Calculated properties

LDA predicts that CsCl-type ScCu has a volume per atom of 15.8 Å3/atom. In experiments on it, the volume is 17.26 Å³/atom (diffraction).

rVV10 gives TiSnS<sub>3</sub>Se in Pm (at 2 GPa) a volume per atom of 21.5 Å3/atom.

vdW-DF-cx predicts that CVMo in P2/m has a volume per atom of 11.6 Å3/atom.

GGA-PBEsol gives Ba<sub>2</sub>ZrSnO<sub>6</sub> in Fm-3m (at 4.5 GPa) a volume per atom of 13.9 Å3/atom.

GGA-PBEsol predicts that Al4NPAs2 in Pm has a volume per atom of 18.5 Å3/atom.

GGA-PBEsol gives In<sub>6</sub>P<sub>3</sub>AsSb<sub>2</sub> in P3m1 (-0.5% uniaxial strain along [1-100]) a volume per atom of 28.7 Å3/atom.

r²SCAN gives V2Fe in P-3m1 a volume per atom of 11.9 Å3/atom.

MS-PBEl predicts that Mg<sub>3</sub>Ir<sub>2</sub>RuIn<sub>3</sub> in P-62m has a volume per atom of 17.5 Å3/atom.

GGA-PBEsol predicts that ilmenite-type MgGeO<sub>3</sub> in R-3 (+3% biaxial strain in the (10-10) plane) has a volume per atom of 10.2 Å3/atom. Experiment gives unstrained MgGeO3 (R-3) a volume of 9.67 Å³/atom (diffraction).

MACE-MPA-0 (machine-learned potential) gives Ti2CuHg in P4/mmm a volume per atom of 16.5 Å3/atom.

rev-vdW-DF2 predicts that Sn<sub>2</sub>PtS<sub>6</sub> in P-3m1 has a volume per atom of 21.5 Å3/atom.

r²SCAN gives Sc<sub>4</sub>SbTe<sub>4</sub> in C2/m (-2% uniaxial strain along [001]) a volume per atom of 27.7 Å3/atom.

SevenNet-0 (machine-learned potential) gives Cu<sub>2</sub>InAlSe<sub>3</sub>S in P1 a volume per atom of 22.8 Å3/atom.

LDA predicts that Zr<sub>2</sub>N in P4<sub>2</sub>/mnm has a volume per atom of 15.4 Å3/atom.

SevenNet-l3i5 (machine-learned potential) gives In<sub>3</sub>Al<sub>2</sub>AsSb<sub>4</sub> in R3m (at 4.5 GPa) a volume per atom of 30.0 Å3/atom.

r²SCAN predicts that Rh3CuAl4 in P4/mmm has a volume per atom of 13.1 Å3/atom.

SevenNet-l3i5 (machine-learned potential) gives Lu3ScSe3O4 in Amm2 a volume per atom of 16.8 Å3/atom.

HSE predicts that Y<sub>3</sub>AlN in Pm-3m (-0.8% biaxial strain in the (111) plane) has a volume per atom of 21.3 Å3/atom.

r²SCAN predicts that TiZrCu<sub>2</sub> in P4mm has a volume per atom of 15.7 Å3/atom.

r²SCAN gives CoAsTe in Pmn2<sub>1</sub> a volume per atom of 18.4 Å3/atom.

r2SCAN+D3(BJ) predicts that AuPS<sub>2</sub> in Pm has a volume per atom of 21.9 Å3/atom.

LDA predicts that zinc-blende CdTe in F-43m has a volume per atom of 33.6 Å3/atom. Experiment gives it a volume of 34.01 Å³/atom (diffraction).

SevenNet-0 (machine-learned potential) predicts that CsRbS<sub>2</sub> in Imm2 has a volume per atom of 41.9 Å3/atom.

GGA-PBEsol predicts that Ta<sub>5</sub>Mo in Cmmm has a volume per atom of 17.2 Å3/atom.